Computed values

Q: What does LDA give for SiGe (P-6m2) (remark: without LO-TO splitting)?
A: The highest phonon wavenumber at q = 0 (without LO–TO splitting) is 465 cm-1.
Experiment gives Si0.5Ge0.5 (diamond-type random alloy, Fd-3m) a highest zone-centre phonon of 490 cm⁻¹ (film, 300 K, Raman scattering).

Q: What does GGA-PBEsol give for La2AsBi (R-3m) (remark: without LO-TO splitting)?
A: The highest phonon wavenumber at q = 0 (without LO–TO splitting) is 143 cm-1.

Task: estimate the MACE-MPA-0+D3(BJ) (machine-learned potential) result for Ga3AlAs2Sb2 (Pmm2) (+1.6% biaxial strain in the (100) plane, other dimensions held) (remark: without LO-TO splitting).
Answer: highest phonon wavenumber at q = 0 (without LO–TO splitting) 315 cm-1

Task: estimate the r²SCAN result for TlAsF6 (R-3) (+1.5% biaxial strain in the (11-20) plane) (remark: without LO-TO splitting).
Answer: highest phonon wavenumber at q = 0 (without LO–TO splitting) 667 cm-1

Q: What does HSE give for ordered In0.5Al0.5Pb (P4/mmm) (remark: doubtful: it relaxed to a cell whose proportions differ from the given one's by over 8%; without LO-TO splitting)?
A: The highest phonon wavenumber at q = 0 (without LO–TO splitting) is 171 cm-1.

Q: What does GGA-PBEsol give for CaMgSeS (Amm2) (remark: without LO-TO splitting)?
A: The highest phonon wavenumber at q = 0 (without LO–TO splitting) is 346 cm-1.

Q: What does HSE06+D3 give for ordered GaTe0.75Se0.25 (P3m1) (applied [0001]–[11-20] shear of +0.75%) (remark: without LO-TO splitting)?
A: The highest phonon wavenumber at q = 0 (without LO–TO splitting) is 294 cm-1.

Task: estimate the HSEsol result for MgPd2Cd3 (P6/mmm) (on the lattice of MgPd2Zn3) (remark: without LO-TO splitting).
Answer: highest phonon wavenumber at q = 0 (without LO–TO splitting) 371 cm-1